## 1T-HfSe2
r2SCAN+D3(BJ) results
atomic volume: 25.1 Å3/atom

## CoNiCu9Al intermetallic (P3m1)
PBEsol results
DOS within ~0.4 eV of EF: 0.606 states/eV per atom
spin polarization P close to the Fermi level: -33.36 %
maximum atom-resolved spin moment: 1.264 μB

## Zr4TiC4 (zirconium titanium carbide) (I4/m)
r2SCAN results
atomic volume: 14.0 Å3/atom

## Ba2RuFeO6 (barium ruthenium iron oxide) (I4/mmm)
SOGGA results
DOS within ~0.4 eV of EF: 0.534 states/eV per atom
spin polarization P close to the Fermi level: 45.48 %
maximum atom-resolved spin moment: 3.735 μB

## NaAlS2 (R-3m)
DD-r2SCANH+SOC results
theoretical minimum direct energy gap: 2.671 eV

## PbVO3 (P21/m)
MACE-MPA-0 (machine-learned potential) results
remark: doubtful: it relaxed to a cell whose proportions differ from the given one's by over 8%
Voigt–Reuss–Hill shear modulus: 25.48 GPa
Hill Young's modulus EH: 62.23 GPa
νH: 0.221
longitudinal acoustic velocity (polycrystalline average): 3.408 km/s
polycrystalline transverse sound velocity: 2.039 km/s
elastic-constant Debye temperature TD: 263.4 K

## D022 Pd3V
PBEsol results
atomic volume: 14.0 Å3/atom
measured: volume 14.34 Å³/atom (diffraction)

## Mg2HgCdTe4 (P3m1)
r2SCAN results
E_onset (α = 10 μm⁻¹): 2.538 eV
reflectance at 589 nm: 23.75 %
n(589 nm): 2.879
589 nm extinction coefficient: 0.237
n(193 nm): 1.620
193 nm extinction coefficient: 2.192

## La8As4Sb3P (I4/mmm), ε_[001] = +4.5%, uniaxial
PBE0 results
theoretical electronic band gap: 0.37 eV

## LaAu4Al3 intermetallic (P4/mmm)
WC results
DOS within ~0.2 eV of EF: 0.541 states/eV per atom

## C16H12O2Se9 (P-1), lattice fixed to that of C16H12O2S9
vdW-DF3-opt2 results
remark: doubtful: the cell isn't fully relaxed
electron band mass: 5.64 m_0

## CoPtPdSi3 (cobalt platinum palladium silicide) (P4mm), under 20 GPa pressure
PET-OMat-S (machine-learned potential) results
atomic volume: 12.0 Å3/atom

## KHBr2 (I4/mcm)
PBEsol results
bulk modulus K: 13 GPa

## Ba2MnO3 (P-3m1)
PET-OMat-S (machine-learned potential) results
atomic volume: 18.0 Å3/atom
measured: Ba2MnO3 (Cc): volume 17.88 Å³/atom (diffraction)

## Co3PtNi2 intermetallic (I41/amd), -1.2% (001) biaxial strain
r2SCAN results
magnetization M: 1.24 Bohr magnetons per atom

## Ba3GeAlSn2 (Imm2), ε_[100] = -3%, uniaxial
r2SCAN results
lattice parameter along the a axis: 4.443 Å
lattice parameter b: 5.277 Å
lattice parameter c: 20.58 Å
density ρ: 5.155 g/cc
average nearest-neighbor distance: 3.030 Å
distance from aluminum to the closest atom in its first coordination shell: 2.502 Å

## PdYGeSi (Cmcm), +1% (010) biaxial strain
r2SCAN results
atomic volume: 18.8 Å3/atom

## BaMgLa2O5 (barium magnesium lanthanum oxide) (Immm)
MACE-MPA-0 (machine-learned potential) results
Voigt–Reuss–Hill shear modulus: 51.38 GPa
Hill Young's modulus EH: 133.5 GPa
νH: 0.299
longitudinal acoustic velocity (polycrystalline average): 5.441 km/s
polycrystalline transverse sound velocity: 2.913 km/s
elastic-constant Debye temperature TD: 385.8 K

## Mn2Co5Pt intermetallic (P4mm)
PBEsol+DMFT results
theoretical electronic band gap: 0.00 eV

## Fe2Si (iron silicide) (P-3m1), ε_[0001] = +0.8%, uniaxial
PBEsol results
atomic volume: 10.5 Å3/atom

## YAu2GaAl intermetallic (P4/nmm), +0.8% (001) biaxial strain
r2SCAN results
atomic volume: 19.6 Å3/atom

## Rh4Zr4SbAs3 (P-43m)
PBEsol0 results
theoretical electronic band gap: 2.25 eV

## zinc blende HgSe
SCAN0 results
theoretical minimum direct energy gap: 0.447 eV
measured: band gap 0.0 eV (zero-gap material)

## orthorhombic VCaO3 (Pnma)
HSE06 results
DOS within ~0.4 eV of EF: 0.288 states/eV per atom

## Tl2O (thallium oxide) (R-3m)
rev-vdW-DF2 results
remark: doubtful
electron band mass: 0.16 m_0

## Fe3Ni intermetallic (Immm)
LDA results
remark: doubtful: it includes the strain energy of another functional's geometry
E_form: 0.08 eV atom⁻¹

## SrBa2In3AsSb2 (Amm2), lattice fixed to that of Na3Ba2SrAsSb2
r2SCAN results
average nearest-neighbor distance: 3.075 Å
mean bond length between the In site and its 12 nearest neighbours: 3.582 Å

## LaCe2Fe3Ge9 (Fmm2), +1.5% biaxial strain in the (001) plane, other dimensions held
PBEsol results
DOS within ~0.4 eV of EF: 1.469 states/eV per atom
energy difference ΔE with respect to the unstrained lattice: 6.399 meV per atom
⟨σ∥⟩ (tension positive): 3.620 GPa

## RuCu3Al4 intermetallic (P4/mmm)
LDA results
DOS within ~0.2 eV of EF: 0.362 states/eV per atom

## C12H8AgN5O3 (C2), under 4 GPa pressure
rVV10 results
theoretical minimum direct energy gap: 1.406 eV

## MoPt4Ni3 intermetallic (I4/mmm), under 4.5 GPa pressure
EAM (force field) results
atomic volume: 13.1 Å3/atom

## Co3NiAl2 intermetallic (Cm), +1.6% biaxial strain parallel to (100), zero out-of-plane strain
HSE06 results
theoretical electronic band gap: 0.00 eV